Q: What does HSE06 hybrid DFT give for the copper aluminum gallium sulfide Cu3Al2GaS6 (space group C2/m)?
A: The avg. distance from Ga to its 6 NNs is 2.450 Å and the avg. distance from Al to its 6 NNs is 2.414 Å.

Q: What does r2SCAN meta-GGA give for monoclinic Ga2O3 (-4.5% (001) biaxial strain, out-of-plane dimension fixed)?
A: The energy difference ΔE with respect to the unstrained lattice is 59.47 meV/atom and the mean in-plane stress (negative in compression) is -20.73 GPa.

As measured, CoPt (P4/mmm) has a volume of 13.34 Å³/atom (diffraction).
Task: estimate the MEAM (force field) result for fct CoPt.
Answer: volume 13.5 Å³/atom

Q: What does EAM (force field) give for Ag3Al (space group Imm2)?
A: The volume is 17.0 Å³/atom.

Task: estimate the GGA-PBEsol result for AgOSY (space group R-3m).
Answer: calculated direct gap Eg,dir 1.057 eV

Task: estimate the HSE06 hybrid DFT result for intermetallic Ni2PtAl3 (space group Cmmm) (remark: without LO-TO splitting).
Answer: ω_max(Γ) 355 cm-1

Task: estimate the optB86b-vdW result for the yttrium nickel lithium silicide YNiLiSi2 (space group I-4m2).
Answer: volume 15.5 Å³/atom

Q: What does HSE06 hybrid DFT give for B2BaHfO6 (space group R-3)?
A: The Debye temperature from elastic wave velocities is 395.6 K.

Q: What does GGA-PBEsol give for the gold indium tin antimonide Au2InSnSb2 (space group R3m)?
A: The enthalpy of formation is -0.08 eV atom⁻¹.

Task: estimate the r2SCAN+rVV10 result for the zinc lead phosphide ZnPbP2 (space group I-42d) (+1% (001) biaxial strain).
Answer: energy difference ΔE with respect to the unstrained lattice 1.431 meV/atom and mean in-plane stress (negative in compression) 0.959 GPa

Task: estimate the B3LYP result for ordered Sc0.5Al0.5N (space group P-4m2) (pressure: 3 GPa).
Answer: calculated direct gap Eg,dir 4.725 eV

Task: estimate the HSE06 hybrid DFT result for ordered K0.5Na1.5O (space group P-4m2).
Answer: me* 0.38 m₀

Q: What does Stillinger-Weber (force field) give for ZnHg5S2Te4 (space group P3m1) (remark: without LO-TO splitting)?
A: The ω_max(Γ) is 326 cm-1.

Task: estimate the r2SCAN meta-GGA result for ordered BeSe0.25S0.75 (space group I4mm) (remark: doubtful: it includes the strain energy of another functional's geometry).
Answer: alloy formation enthalpy from the P4/nmm parent compounds BeSe and BeS 2.711 meV/atom

Task: estimate the mBEEF result for ordered Sn1.5Si1.5Pb (space group Amm2) (pressure: 3 GPa).
Answer: density of states N(E) averaged over approximately EF ± 0.2 eV 0.079 states/eV per atom

Q: What does DFT-LDA give for intermetallic BaIr (space group R-3m)?
A: The volume is 34.3 Å³/atom.

Task: estimate the r2SCAN meta-GGA result for the iridium palladium germanide IrPdGe4 (space group P4/mmm).
Answer: D_calc 9.297 g cm⁻³, average nearest-neighbor distance ⟨dNN⟩ 2.568 Å, unit-cell parameter a 4.244 Å, c-axis lattice parameter 5.843 Å and mean distance between the palladium site and the 8 closest atoms 2.588 Å

Task: estimate the SCAN+rVV10 result for CdGe2I6 (space group C2/m).
Answer: me* 0.42 m₀

Task: estimate the TM result for intermetallic Y2ZrIn2 (space group Immm).
Answer: density of states N(E) averaged over approximately EF ± 0.2 eV 1.152 states/eV per atom

Measurements on Mo2Ga2C (P63/mmc) find a bulk modulus of 139 GPa (synchrotron X-ray diffraction in a diamond anvil cell).
Task: estimate the GGA-PBEsol result for Mo2Ga2C (space group P63/mmc).
Answer: K0 169 GPa

Task: estimate the GGA-PBEsol result for intermetallic Ca2AuNi2 (space group Immm).
Answer: density of states N(E) averaged over approximately EF ± 0.2 eV 0.510 states/eV per atom, G_VRH 32.61 GPa, Hill-averaged Young's modulus 86.07 GPa, direction-averaged Drude plasma frequency 3.825 eV, orientation-averaged ρλ product 16.75 10⁻¹⁶ Ω m² and Poisson's ratio from the Hill-averaged bulk and shear moduli 0.320

As measured, unstrained AsIn (F-43m) has a highest zone-centre phonon of 214.8 cm⁻¹.
Q: What does r2SCAN meta-GGA give for B1 AsIn (+2% (001) biaxial strain) (remark: without LO-TO splitting)?
A: The ω_max(Γ) is 132 cm-1.

Task: estimate the HSEsol result for the lithium lanthanum gallium oxide Li2LaGaO4 (space group I-42m).
Answer: calculated direct gap Eg,dir 6.087 eV, orientationally averaged effective hole mass (harmonic average) 1.677 m₀, G_VRH 55.43 GPa, Hill-averaged Young's modulus 145.1 GPa, elastic stiffness constant C11 255.3 GPa and elastic stiffness constant C12 83.80 GPa

Task: estimate the r2SCAN meta-GGA result for Mg3Mn3Se4Te2 (space group P3m1) (+1% (0001) biaxial strain) (remark: not the ground state).
Answer: magnetization M 1.25 μB/atom